Sc5GeSe5 [C2/m, monoclinic] | PBEsol | resistivity at 300 K of a square wire 8 nm wide 44.5 μΩ cm
Nb8GaC4 [C2/m, monoclinic] | r2SCAN | resistivity at 300 K 77 μΩ cm
LiAlTe2 [I-42d] | r²SCAN+rVV10 | lattice thermal conductivity in its best direction at 300 K by the Boltzmann equation in r2SCAN 7.55 W/(m K)
La4ZnTe3 [Cmmm, orthorhombic] | rev-vdW-DF2 | volume 33 Å³ per atom
InSnBi [I41md] | r²SCAN+rVV10 | bulk modulus 39 GPa
HfPdAu2 [Pmmn], (100) surface | r2SCAN | work function 4.7 eV
Mg2Hg2TeSe3 [C2, monoclinic], gap: HSE06, wavelength: 1064, thickness: 500 | an independent-particle absorption spectrum (r²SCAN, shifted to HSE06's gap) | calculated height of the onset of absorption above the band gap 0.09 eV | refractive index at 1064 nm 2.66 | birefringence at 1064 nm 0.011
YBi12O20 [I23, cubic] | r²SCAN, with independent particles | film's extinction coefficient k at 365 nm 0.34 | film's refractive index n at 365 nm 2.93
BaCr2O4 [Pmmn, orthorhombic] | r²SCAN, at 300 K with vibrations | volume at 300 K with vibrations by r2SCAN 13.54 Å³ per atom [lab value: volume 13.37 Å³/atom (diffraction)]
Mg3HgS4 [P-43m, cubic] | r²SCAN+rVV10 | shear modulus 19 GPa | Young's modulus 50 GPa
Li3BiS3 [R-3, rhombohedral] | r2SCAN | electronic permittivity 5.94 | lowest optical vibration at Γ 49 cm⁻¹ | highest vibration at Γ, with the longitudinal shift 419 cm⁻¹ | mean frequency of the polar vibrations 111 cm⁻¹
NaMgPS4 [I-4, tetragonal] | HSEsol (remark: without LO-TO splitting) | top optical phonon 576 cm⁻¹
stannic selenide [Pa-3, cubic] | r2SCAN | net moment 0.0 μB per atom
dysprosium orthoniobate [I4_1/amd, tetragonal] | r2SCAN | bulk modulus 141 GPa
Sr5Ta4O15 [P-3m1, trigonal] | r²SCANh | electronic permittivity 4.04 | lowest optical vibration at Γ -118 cm⁻¹ | highest vibration at Γ, with the longitudinal shift 916 cm⁻¹
Na2Pt4Sb3 [Cmce, orthorhombic] | r2SCAN | volume 20 Å³ per atom
LuGaO3 [P6_3cm, hexagonal] | a photodiode's simulation (drift-diffusion, with HSE06's gap and AMSET on r²SCAN's bands) | photodiode bandwidth 8.64 GHz | bandwidth-efficiency product 8.64 GHz | saturation current density 651.7 A/cm² | quantum efficiency at 193 nm 100 %
β-GaO(OH) [Pmn21] | Boltzmann equation in r²SCAN | share of the lattice thermal conductivity that is tunnelling between modes in r2SCAN at 300 K 1.79 % | ratio of the best direction's lattice thermal conductivity to the worst's at 300 K by the Boltzmann equation in r2SCAN 1.74 | lattice thermal conductivity in its worst direction at 300 K by the Boltzmann equation in r2SCAN 9.84 W/(m K) | mean width of the phonons, as a share of their frequency, in r2SCAN at 300 K 1.7 % | mean lattice thermal conductivity at 300 K by the Boltzmann equation in r2SCAN 12.47 W/(m K)
caesium nitrate [Pmmn, orthorhombic] | r²SCAN+rVV10 | energy of formation -1.1 eV per atom [lab value: CsNO3 (P31): formation enthalpy -506.1 kJ/mol (298.15 K, National Bureau of Standards evaluation of thermochemical measurements)]
Lu3HfAs4 [Cmmm, orthorhombic] | r2SCAN | net moment 0.0 μB per atom
GeSb3Te6 [R3, rhombohedral] | r²SCAN, for the best-conducting or the mean polarisation (remark: above a zero of ε1 at 0.50 eV that is too damped to count) | energy of the lowest plasmon for the best-conducting or the mean polarisation 16.14 eV
AgV2O6 [P-1, triclinic], temperature: 300 | HSE06 (remark: without scattering by spins) | lattice thermal conductivity in its best direction at 300 K by the Boltzmann equation in HSE06 5.93 W/(m K) | mean lattice thermal conductivity with one isotope of each element at 300 K by the Boltzmann equation in HSE06 3.89 W/(m K) | lattice thermal conductivity along a at 300 K by the Boltzmann equation in HSE06 5.69 W/(m K) | lattice thermal conductivity along b at 300 K by the Boltzmann equation in HSE06 3.55 W/(m K) | lattice thermal conductivity along c at 300 K by the Boltzmann equation in HSE06 3.18 W/(m K)
Ag3TiTe4 [P-43m, cubic] | r²SCAN+rVV10 | energy of formation -0.3 eV per atom
antiperovskite Ca3BiN [Pm-3m, cubic] | HSE06 | volume 23 Å³ per atom [lab value: volume 23.36 Å³/atom (diffraction)]